Computed values

rhombohedral ZnSnAsP (R3m) | DFT-r2SCAN | bulk over shear modulus 1.72 | longitudinal sound speed 4.69 km/s | transverse sound speed 2.68 km/s | mean sound speed 2.98 km/s | Debye temperature 308 K | minimum lattice thermal conductivity 0.67 W/(m K)
Hf2Co2Ni (Immm) | DFT-r2SCAN | states at Fermi level with spin-orbit coupling 0.73 per eV per atom | cohesive energy with spin-orbit coupling 5.43 eV/atom
tetragonal Mg2Ta2FeCoIr2 (P-4m2) | DFT-r2SCAN | energy of formation -0.38 eV/atom
Gd3Mg2Au3In (Amm2) | DFT-r2SCAN | volume 23.1 Å³/atom
Cs3NbF6 (P-1) | DFT-r2SCAN | electron density of states mass 13 m_e | effective density of conduction states at 300 K 1.2e+21 per cm³ | distance to the next conduction band of its spin 0.63 eV | distance to the conduction bottom of the other spin 0.68 eV | hole density of states mass 21 m_e | effective density of valence states at 300 K 2.5e+21 per cm³
La6FeCu2 (P21/c) | DFT-r2SCAN | resistivity times mean free path along worst axis 33.1 ×10⁻¹⁶ Ω m²
La2NiSn4 (Amm2) | DFT-r2SCAN | shear modulus 37.5 GPa | Young's modulus 94.5 GPa | Poisson ratio 0.26 | density 7.30 g/cm³ | hydrostatic bulk modulus 64.6 GPa | universal anisotropy index 0.47
trigonal copper chromium disulfide (P3m1) | DFT-r2SCAN | energy of formation -0.74 eV/atom
K3PbMn2Cl9 (P-3m1) | r2SCAN+U+rVV10 | field gradient Vzz (Pb) -8.34 ×10²¹ V/m² | field gradient's asymmetry (Pb) 0.00 | field gradient Vzz (Mn) 0.20 ×10²¹ V/m² | field gradient's asymmetry (Mn) 0.00 | quadrupole coupling size (Mn) 1.62 MHz | highest NQR line (Mn) 0.486 MHz
tetragonal Cr2CoIr (P4/mmm) | r2SCAN + spin-orbit coupling | magnetic anisotropy constant 2.20 MJ/m³ | magnetic anisotropy energy 0.23 meV per magnetic atom | magnetic anisotropy field 24 T | magnetic hardness parameter 7.08 | bound on the energy product 11 kJ/m³ | spin magnetisation 0.23 T
monoclinic Sc8Fe2Al (C2/m) | DFT-r2SCAN | energy of formation -0.01 eV/atom
tetragonal LaNi2Cu4 (I4/mmm) | DFT-r2SCAN | absorption of a small sphere in water (400 to 700 nm) 17 μm²/μm³ | absorption of a small sphere in water (700 to 1350 nm) 5.0 μm²/μm³
tetragonal Lu2Ni2In (P4/mbm) | DFT-r2SCAN | unscreened plasma energy of free electrons 3.90 eV | least unscreened plasma energy over polarisations 3.48 eV | lowest plasmon 14.25 eV | plasmonic quality −ε1/ε2 at 633 nm 0.19 | sunlight absorbed by an opaque piece 37 % | daylight through a 10 nm film 26 %
orthorhombic La2Rh3Sn5 (Ibam) | DFT-r2SCAN | volume 22.8 Å³/atom; vs lab value: volume = 22.12 Å³/atom (diffraction)
trigonal AcAuSbH (P3m1) | r2SCAN shifted to the HSE06 gap | refractive index at long wavelengths 4.00 | electronic permittivity 16.0 | refractive index at 589 nm 4.39 | birefringence at long wavelengths 0.266 | birefringence at 589 nm 0.313 | onset of direct absorption at 1 per μm 1.23 eV
C14 ScFe2 (P63/mmc) | DFT-r2SCAN | interband ε2 (3 eV) 14 | interband ε2 (5 eV) 7.8
orthorhombic TmFe4Si2 (Pnnm) | DFT-r2SCAN | resistivity times mean free path along worst axis 23.1 ×10⁻¹⁶ Ω m² | spin polarisation of current 75 %
monoclinic Ba6Sb2PI3 (C2/m) | r2SCAN+rVV10 | mean Bader basin volume (Ba) 31.1 Å³ | mean Bader basin volume (Sb) 58.7 Å³ | mean Bader basin volume (P) 46.1 Å³ | mean Bader basin volume (I) 57.2 Å³
monoclinic Nb3Mn8Zn (Cm) | DFT-r2SCAN | volume 14.4 Å³/atom
rhombohedral Ba2BiOsO6 (R-3) | DFT-r2SCAN | energy above hull 0.0 meV/atom | cohesive energy 5.20 eV/atom | density 8.31 g/cm³ | formation energy with spin-orbit coupling -2.002 eV/atom
rhombohedral Ca2Pt3O8 (R-3m) | DFT-r2SCAN | distance to the next valence band 0.77 eV
K2PdBi2 (Cmcm) | r2SCAN+rVV10 | electrons per atom (filled shells, Bi 6p) 3.7 | band centre from the valence band top (filled shells, Bi 6p) -1.70 eV
tetragonal Ti2Co5ZnB2 (P4/mbm) | DFT-r2SCAN | electrons per atom (filled shells, Ti 3d) 2.9 | band centre from the Fermi level (filled shells, Ti 3d) -2.72 eV | electrons per atom (filled shells, Co 3d) 7.9 | band centre from the Fermi level (filled shells, Co 3d) -2.47 eV | electrons per atom (filled shells, Zn 3d) 9.9 | band centre from the Fermi level (filled shells, Zn 3d) -7.38 eV
Hf2ON2 (P1) | DFT-r2SCAN | cohesive energy with spin-orbit coupling 7.35 eV/atom